Simulation summary

- SrMgBeN2 (I4mm): LAK electron effective mass 0.23 m₀
- RhScAl2S6 (R-3): r2SCAN+D3(BJ) reciprocal of the direction-averaged inverse hole effective mass 1.746 m₀, max. Γ phonon freq. (computed cell) 398.6 cm⁻¹
- SiO2 (I-42d), +3% uniaxial strain along [110]: non-SCC DFTB (tight binding) V/N 14 Å³/atom; vs lab value: unstrained SiO2 (P3121): volume = 12.62 Å³/atom (diffraction)
- Cd3MgS3Te (R3m, #160): r2SCAN lowest optical-branch frequency at the BZ center (negative for an imaginary mode) 48.10 cm⁻¹
- In2AlGaB2N6 (P1): HSE06 computed minimum vertical band gap 3.148 eV
- AuGaSTe (Cc, #9): PBEsol (remark: without LO-TO splitting) ω_max(Γ) 367 cm⁻¹
- As3AlN3Sb (Cm): PBEsol (remark: without LO-TO splitting) ω_max(Γ) 745 cm⁻¹
- ZrRuTe (F-43m, #216): LDA elastic stiffness c44 66.22 GPa, Poisson's ratio (Voigt–Reuss–Hill average) 0.318, polycrystalline longitudinal sound velocity 5.376 km/s, transverse sound velocity vt of the polycrystalline aggregate 2.778 km/s, θD^el 341.0 K
- Cu2MoBr6 (R-3): LDA (remark: doubtful: it includes the strain energy of another functional's geometry) formation energy per atom -0.7 eV/atom
- Sc3Pd2Zn (P4/mmm, #123): PBEsol+DMFT maximum dynamically screened moment of a d shell in the paramagnetic state 0.019 Bohr magnetons, largest equal-time local magnetic moment of any d shell 0.738 Bohr magnetons, quasiparticle mass enhancement 1.004
- HfNi4Ga (Cmmm): HSE06 formation energy per atom -0.4 eV/atom
- Mg4TaNbN6 (Cm, #8), at 7.5 GPa: DD-RSH-CAM computed minimum vertical band gap 3.364 eV